First-principles data

Q: What does GGA-PBEsol give for Ca2SiO4 (calcium orthosilicate) (Fddd, orthorhombic)?
A: The K_0 is 105 GPa.
Experimentally, Ca2SiO4 (P21/c) has a bulk modulus of 103 GPa (powder).

Q: What does GGA-PBEsol give for CuGaSe2 (CGSe) (I-42m, tetragonal)?
A: The orientationally averaged electronic relative permittivity ε_r,∞ is 8.247 and the long-wavelength refractive index n_∞ averaged over polarisation directions is 2.872.
Measurements on CuGaSe2 (I-42d) find a refractive index of 2.74 (single crystal, at 2480 nm). Measurements on CuGaSe2 (chalcopyrite, I-42d) find an electronic permittivity of 7.3 (from refractive index squared).

Q: What does SCAN give for BaAsPN4 (Cc, monoclinic)?
A: The calculated E_g (direct) is 2.906 eV.

Q: What does GGA-PBEsol give for Ta2WZrC4 (Cmmm)?
A: The lowest optical-branch frequency at the BZ center (negative for an imaginary mode) is 77.56 1/cm.

Task: estimate the r²SCAN result for NaCuHgSnSe4 (I-4, tetragonal) ((110) plane strained biaxially by -1.2%).
Answer: strain energy 1.899 meV per atom and average in-plane stress (σ_xx + σ_yy)/2 (tensile > 0) -0.922 GPa

Q: What does DFT-LDA give for Sc2GeSe (R-3m, rhombohedral) (remark: without LO-TO splitting)?
A: The ω_max(Γ) is 269 1/cm.

Q: What does GGA-PBEsol give for BaCoAsO6 (P312, trigonal)?
A: The volume per atom is 13.3 A^3/atom.

Q: What does r²SCAN+D4 give for MgCd3Se2Te2 (Amm2, orthorhombic)?
A: The CBM effective mass is 0.13 mₑ.

Q: What does r²SCAN give for Ca6HfS8 (Fm-3m, cubic)?
A: The lattice parameter a is 11.30 Å, the mass density is 3.111 g/cm^3 and the average nearest-neighbor distance ⟨d_NN⟩ is 2.710 Å.

Task: estimate the r²SCAN result for La2AsSe (P4/mmm, tetragonal) (remark: without LO-TO splitting).
Answer: ω_max(Γ) 174 1/cm

Task: estimate the HSE result for TiTa2SiC4 (P3m1, trigonal).
Answer: elastic stiffness c33 366.8 GPa, elastic stiffness c44 62.04 GPa, ν_VRH 0.316, isotropic aggregate V_P 6.425 km/s, transverse sound velocity v_t of the polycrystalline aggregate 3.335 km/s and Debye temperature from elastic constants 475.6 K

Task: estimate the GGA-PBEsol result for Cs2KLa3Te6 (C2/m, monoclinic).
Answer: harmonic mean of the directional hole effective masses 0.472 mₑ, VRH shear modulus G 14.26 GPa, Hill Young's modulus E_H 36.30 GPa, ν_VRH 0.273 and isotropic aggregate V_P 3.000 km/s

Q: What does r²SCAN give for In3Al2P4As (Imm2, orthorhombic) (remark: without LO-TO splitting)?
A: The ω_max(Γ) is 426 1/cm.

Task: estimate the DFT-LDA result for CdInPSe (R3m, rhombohedral).
Answer: K_0 65 GPa

Q: What does HSE give for TaNb2RuN4 (P3m1, trigonal)?
A: The calculated VBM–CBM gap is 0.00 eV.

Q: What does GGA-PBEsol give for CaPtAl (P-62m)?
A: The lattice parameter a is 6.828 Å, the cell length c is 4.301 Å, the mass density is 7.520 g/cm^3 and the average nearest-neighbor distance ⟨d_NN⟩ is 2.733 Å.